Calculated properties

We ran PET-OMat-S (machine-learned potential) on In5GaSb6 (space group Pm) and found that its formation enthalpy is -0.11 eV atom⁻¹.
We ran PBEsol on Cu4GaAl7 (space group R3m) and found that its formation enthalpy is -0.17 eV atom⁻¹.
We ran RPBE on the barium strontium tin oxide Ba2SrSn3O9 (space group P4/mmm) (remark: doubtful: it includes the strain energy of another functional's geometry) and found that its formation enthalpy is -1.97 eV atom⁻¹.
We ran PW91 on a freestanding sheet of SbScSnTe4 (remark: doubtful: it includes the strain energy of another functional's geometry) and found that its formation enthalpy is -0.54 eV atom⁻¹.
We ran PBEsol on intermetallic RhRu2Ag (space group P3m1) and found that its formation enthalpy is 0.15 eV atom⁻¹.
When WMoSe2Te2 (space group P-6m2) is calculated with SevenNet-0+D3(BJ) (machine-learned potential), the formation enthalpy is -0.43 eV atom⁻¹.
We ran SevenNet-0 (machine-learned potential) on the hafnium zirconium oxide Hf2ZrO6 (space group Immm) and found that its formation enthalpy is -3.44 eV atom⁻¹.
When SSeW (space group P-6m2) (P-6m2 ordered phase, 35% dissimilar pairs) is calculated with PET-OMAD-S+D3(BJ) (machine-learned potential), the formation enthalpy is -0.79 eV atom⁻¹.
We ran PET-OMat-S (machine-learned potential) on the tantalum niobium carbide TaNbC (space group P21/m) and found that its formation enthalpy is -0.57 eV atom⁻¹.
We ran r2SCAN on the vanadium titanium silicide VTi3Si8 (space group Pmm2) (remark: doubtful: it includes the strain energy of another functional's geometry) and found that its formation enthalpy is -0.47 eV atom⁻¹.
We ran r2SCAN on InAl5As6 (space group P3m1) (remark: doubtful: it includes the strain energy of another functional's geometry) and found that its formation enthalpy is -0.58 eV atom⁻¹.
When the aluminum tantalum telluride AlTaTe4 (space group P-6m2) is calculated with PBE+D3(BJ), the formation enthalpy is -0.19 eV atom⁻¹.
We ran PBEsol on a freestanding sheet of tungsten molybdenum sulfide WMoS4 and found that its formation enthalpy is -0.75 eV atom⁻¹.
We ran MACE-MPA-0 (machine-learned potential) on the sodium bismuth selenide NaBiSe2 (space group R-3m) and found that its formation enthalpy is -0.75 eV atom⁻¹.
We ran PBE+D3(BJ) on AgH2O2P (space group C2/m) and found that its formation enthalpy is -0.74 eV atom⁻¹.
When the sodium lanthanum hafnium sulfide NaLaHf2S6 (space group Amm2) is calculated with PBE, the formation enthalpy is -1.54 eV atom⁻¹.
When intermetallic YHfFe4 (space group F-43m) is calculated with r2SCAN (remark: doubtful: it includes the strain energy of another functional's geometry), the formation enthalpy is -0.06 eV atom⁻¹.
We ran revPBE on Ba3TaTi2O9 (space group P4/mmm) (remark: doubtful: it includes the strain energy of another functional's geometry) and found that its formation enthalpy is -3.01 eV atom⁻¹.
We ran PBE on the barium nickel molybdenum selenide Ba2NiMoSe6 (space group Fm-3m) (remark: doubtful: it includes the strain energy of another functional's geometry) and found that its formation enthalpy is -0.85 eV atom⁻¹.
We ran PBE on the lead zirconium titanium oxide Pb2ZrTiO6 (space group Pmm2) (remark: doubtful: it includes the strain energy of another functional's geometry) and found that its formation enthalpy is -2.37 eV atom⁻¹.
When C2HfN2Zr3 (space group Pmm2) is calculated with PBEsol, the formation enthalpy is -1.51 eV atom⁻¹.
We ran PBE+U on the strontium calcium iron oxide SrCa2Fe6O12 (space group P-6) and found that its formation enthalpy is -2.16 eV atom⁻¹.
When AlB6N7 (space group Fmm2) is calculated with PBE+D3(BJ), the formation enthalpy is -1.15 eV atom⁻¹.
When the potassium scandium silver oxide KSc2AgO4 (space group C2/m) is calculated with PBEsol, the formation enthalpy is -2.51 eV atom⁻¹.
We ran MACE-MPA-0 (machine-learned potential) on HfNb2O6 (space group I4/mmm) and found that its formation enthalpy is -2.84 eV atom⁻¹.
When the titanium niobium oxide TiNbO4 (space group Cmmm) is calculated with LDA (remark: doubtful: it includes the strain energy of another functional's geometry), the formation enthalpy is -3.20 eV atom⁻¹.
We ran SevenNet-l3i5 (machine-learned potential) on W2TaN3 (space group P-6m2) and found that its formation enthalpy is -0.44 eV atom⁻¹.
We ran PET-OMAD-S (machine-learned potential) on the ruthenium selenide RuSe2 (space group P-3m1) (remark: doubtful: it includes the strain energy of another functional's geometry) and found that its formation enthalpy is -0.18 eV atom⁻¹. Experimentally, RuSe2 (Pa-3) has a formation enthalpy of -38.6 kcal/mol (298 K).
We ran PET-OMat-S (machine-learned potential) on CN2NbTa2 (space group P-6m2) and found that its formation enthalpy is -0.92 eV atom⁻¹.
We ran r2SCAN on GaHO2 (space group P213) and found that its formation enthalpy is -1.63 eV atom⁻¹. When GaHO2 (Pnma) is measured, the formation enthalpy is -705.1 kJ/mol (powder, from solubility measurements and heat-capacity entropy).
We ran LDA on GePb2Sn2 (space group Imm2) and found that its formation enthalpy is 0.19 eV atom⁻¹.
We ran PBE on B2InN4Y (space group Cm) and found that its formation enthalpy is -0.40 eV atom⁻¹.